- anatase TiO2, biaxially strained by +2% in the (001) plane: PBE theoretical band gap Eg 1.95 eV [lab value: unstrained TiO2 (anatase, I41/amd): band gap 3.29 eV]
- NaTl-type NaIn: LDA (VWN) theoretical band gap Eg 0.00 eV
- cubic CsK2Sb, at 1.5 GPa: HSE06 theoretical band gap Eg 1.94 eV [lab value: CsK2Sb (Fm-3m) at ambient pressure: band gap 1.0 eV]
- zinc-blende CdSe (F-43m): HSE06 theoretical band gap Eg 1.24 eV [lab value: band gap 1.7 eV (sphalerite, 300 K, direct)]
- ordered Sc0.5Al0.5N (P-4m2), biaxially strained by +1% in the (001) plane: HSE03 theoretical band gap Eg 3.13 eV
- wurtzite AlN (P63mc), +1.5% uniaxial strain along [1-100]: HSE06@PBE theoretical band gap Eg 5.42 eV [lab value: unstrained AlN (wurtzite, P63mc): band gap 6.2 eV (300 K, direct)]
- WPtSi (F-43m): RPBE theoretical band gap Eg 0.00 eV
- Na3As-type Na3Sb: LDA theoretical band gap Eg 0.50 eV [lab value: band gap 1.1 eV (hexagonal, n-type photocathode)]
- rock-salt NaBr (Fm-3m): HSE06@PBE theoretical band gap Eg 5.34 eV [lab value: band gap 7.1 eV]
- NaI (Fm-3m): HSE06@PBE theoretical band gap Eg 4.64 eV [lab value: band gap 5.9 eV (300 K, Tl-activated scintillator)]
- Ca3NGe (Pm-3m): LDA theoretical band gap Eg 0.00 eV
- rock-salt BaTe (Fm-3m), -2% biaxial strain in the (110) plane: PBEsol theoretical band gap Eg 1.32 eV
- antifluorite K2S, at 1.5 GPa: HSE06@PBE theoretical band gap Eg 3.57 eV
- cubic BaF2 (Fm-3m), at 2 GPa: PBEsol theoretical band gap Eg 6.95 eV [lab value: BaF2 (Fm-3m) at ambient pressure: band gap 10.59 eV]
- MoVC2 (R3m): optB88-vdW theoretical band gap Eg 0.00 eV
- rutile SnO2 (P42/mnm), +1% uniaxial strain along [001]: GW (G₀W₀@PBE) theoretical band gap Eg 2.30 eV [lab value: unstrained SnO2 (rutile, P42/mnm): band gap 3.5 eV]
- Li3As (Fm-3m), on the lattice of Li3Sb: PBE0 theoretical band gap Eg 2.23 eV
- half-Heusler ScNiSb: WC theoretical band gap Eg 0.27 eV [lab value: band gap 0.38 eV (Arrhenius fit of resistivity)]
- rock-salt CaO (Fm-3m): PBE theoretical band gap Eg 3.65 eV [lab value: band gap 6.9 eV (rocksalt)]
- B3 ZnO: LDA theoretical band gap Eg 0.67 eV [lab value: band gap 3.27 eV (zinc blende)]
- AlBAs2 (P-4m2), -0.5% uniaxial strain along [100]: PBEsol theoretical band gap Eg 0.51 eV
- AlSb (F-43m): HSE06@PBE theoretical band gap Eg 1.76 eV [lab value: band gap 1.58 eV (indirect)]
- CsAu3S2 (P-3m1): r2SCAN theoretical band gap Eg 2.38 eV
- MgS (Fm-3m), on the lattice of MgSe: PBE+D3 theoretical band gap Eg 2.43 eV